Simulation summary

formula, space group, system, method, remark, result, lab value
Ru2CoAl3, P4/nmm, -, GAM, -, density of states within about 0.4 eV of the Fermi level 0.750 states/eV per atom, -
RbBaHgBi, F-43m, -, SCAN, -, electron effective mass 0.18 m_e, -
Sr2BN2F, Pnma, "Lu dopant on a Sr site (LuSr) (9-fold site), 1-in-16 replacement", HSE, -, calculated widest gap near the Fermi level 3.574 eV; calculated gap between filled and empty levels 0.000 eV, -
Li2TlMnBr6, P-1, "neutral Br vacancy (VBr) (site 2 of 3), cell size N_atoms = 30", GGA-PBEsol, -, net spin moment of the cell 13 μB; largest spin moment on one atom 3.988 μB, -
FePt3Ni4, Immm, "(010) surface, 5.6 Å film", DFT-LDA, -, density of states within about 0.2 eV of the Fermi level 1.583 states/eV per atom; largest spin moment on one atom 3.274 μB, -
zircon dysprosium vanadate, -, -, r2SCAN+SOC, -, "largest spin moment on one atom 4.806 μB; largest orbital moment on one atom, in size 0.468 μB", "ordered moment 9 μB (for Dy, 1.85 K)"
Ti3MoC3N, R3m, "F substituting for C (site 1 of 3), 1 in 12", r2SCAN-L, doubtful: it includes the strain energy of another functional's geometry, substitution energy -2.46 eV, -
HfTi5In6, Immm, -, GGA-PBEsol, -, bulk modulus 109 GPa, -
scrutinyite-type tin dioxide, -, "Na dopant on a Sn site (NaSn), 1-in-8 replacement", r²SCAN, -, net spin moment of the cell 3 μB; largest spin moment on one atom 0.694 μB, -
Cd2HfSnO6, R3, "Bi substituting for Sn, 1 in 4", DFT-LDA, doubtful, net spin moment of the cell 0.404 μB; largest spin moment on one atom 0.072 μB, -
Na2Li2HfO4, P-1, -, HSE, -, calculated band gap 4.92 eV, -
Hf3Rh4In, R-3m, "neutral Hf on the Rh site (HfRh) (8-fold site), relative to the pure elements, supercell of 32 atoms", GGA-PBEsol, -, formation energy 2.47 eV, -
Au4Ag2Li2Cd, C2/m, -, r2SCAN+D4+SOC, doubtful: it includes the strain energy of another functional's geometry, formation energy -0.29 eV/atom, -
WIr3, -, "thin (100)-oriented layer, approximately 9 Å in thickness, {0001}-oriented in the parent hexagonal frame, cobalt in place of the outermost iridium", HISS, -, magnetic moment 0.65 μB/atom, -
SnGeIn4Te8, C2/m, -, rVV10, -, volume 32.2 Å³/atom, -
Ni4AuS8, F-43m, -, r2SCAN+rVV10, -, density of states within about 0.4 eV of the Fermi level 0.508 states/eV per atom, -
Pt7Al, Fm-3m, "neutral Pt vacancy (VPt) (next to 12 Pt), cell size N_atoms = 32", SOGGA, -, density of states within about 0.4 eV of the Fermi level 1.026 states/eV per atom, -
In2STe2, Cm, "neutral S vacancy (VS), cell size N_atoms = 35", GGA-PBEsol, -, calculated widest gap near the Fermi level 1.085 eV; calculated gap between filled and empty levels 1.085 eV, -
Ta4GeS7, R3m, two solute atoms far from each other, SevenNet-l3i5 (machine-learned potential), doubtful: it includes the strain energy of another functional's geometry, interaction energy of the pair (negative for attraction) -0.119 eV, -
hafnium disilicide, C2/c, "Ga dopant on a Hf site (GaHf), 1-in-10 replacement", DFT-LDA, -, density of states within about 0.4 eV of the Fermi level 0.272 states/eV per atom, -
Bi2STeI2, Pm, -, rVV10, -, electron effective mass 0.23 m_e, -
ordered Ga0.4Al0.6N, Imm2, -, HSE, -, calculated widest gap near the Fermi level 4.383 eV; calculated gap between filled and empty levels 4.383 eV, "Ga0.4Al0.6N (alloy, wurtzite, P63mc): band gap 4.72 eV (film, 295 K, optical transmission)"
Na2TeO3, P21/c, "N substituting for O (site 3 of 3), 1 in 24", r²SCAN, -, net spin moment of the cell 1 μB; largest spin moment on one atom 0.660 μB, -
Al4NP3, R3m, "(11-20) surface, 9.2 Å film", HISS, -, electron affinity 4.17 eV, -